Calculated properties

PBE+D3(BJ) run on zinc-blende SiC(110) surface, 7.7 Å film, hydrogen-capped finished: electron affinity = 3.04 eV
DFT-PBE run on Mg2AgCuSb2 (R3m), Zn substituting for Cu, 1 in 4 finished: average DOS within approximately ±0.4 eV of the Fermi level = 0.191 states/eV per atom
PBE+D3(BJ) run on W2SeTe3 (Pm), freestanding sheet, 2 layers finished: cleavage energy Ecl = 0.52 J m⁻²
DFT-PBEsol run on NaCuCo2O4 (P-1) (remark: doubtful: it relaxed to a cell whose proportions differ from the given one's by over 8%) finished: V/N = 9.0 Å3/atom
PET-OMAD-S (machine-learned potential) run on TiGeSi (Fdd2) finished: V/N = 14.6 Å3/atom
DFT-PBE run on Ge3Si7 (C2), neutral Si vacancy (site 3 of 4), 30-atom cell, Ge-rich finished: formation enthalpy = 3.23 eV
DFT-PBE run on Ga3AlAs4 (P-4m2), Si substituting for Ga (site 1 of 2), under +1% of biaxial strain in the (001) plane, 1 in 12 (remark: doubtful: it includes the strain energy of another functional's geometry) finished: substitutional energy = 1.32 eV
TPSS run on wurtzite LiI(10-10) surface, 15.8 Å film finished: electron affinity = 1.97 eV; vs lab value: LiI (Fm-3m): electron affinity = 1.4 eV
mBJ run on Ag4SeSO8 (F222) finished: calculated band gap = 2.67 eV
HSE06@PBE run on ilmenite-type LiNbO3(10-11) surface, 8.7 Å film finished: calculated band gap = 5.52 eV; vs lab value: bulk LiNbO3 (R3c): band gap = 3.76 eV (powder, diffuse reflectance)
MACE-MPA-0 (machine-learned potential) run on RbKBrI (P4/mmm), neutral Rb-on-K antisite, 32-atom cell, from the pure elements finished: formation enthalpy = -0.01 eV
DFT-r2SCAN run on SnSi3(100) surface (Pmma), 5.9 Å film, hydrogen-capped finished: electron affinity = 3.47 eV
DFT-PBEsol run on CoPtGeSi (P21) finished: V/N = 13.7 Å3/atom
PBE+D3(BJ) run on alpha-TiNI (Pmmn), sheet, 1 layer finished: ⟨dNN⟩ = 2.274 angstrom, geometric thickness (center to center of the outermost atoms) = 5.775 angstrom, a = 3.501 angstrom, b = 3.946 angstrom
DFT-r2SCAN run on CuSnF6 (P-1) finished: maximum spin magnetic moment on a single atom = 0.805 μ_B
HSE06@PBE run on ZnHgS2 (Cm) finished: calculated width of the largest electronic gap close to EF = 1.537 eV, calculated electronic gap between occupied and empty levels = 1.537 eV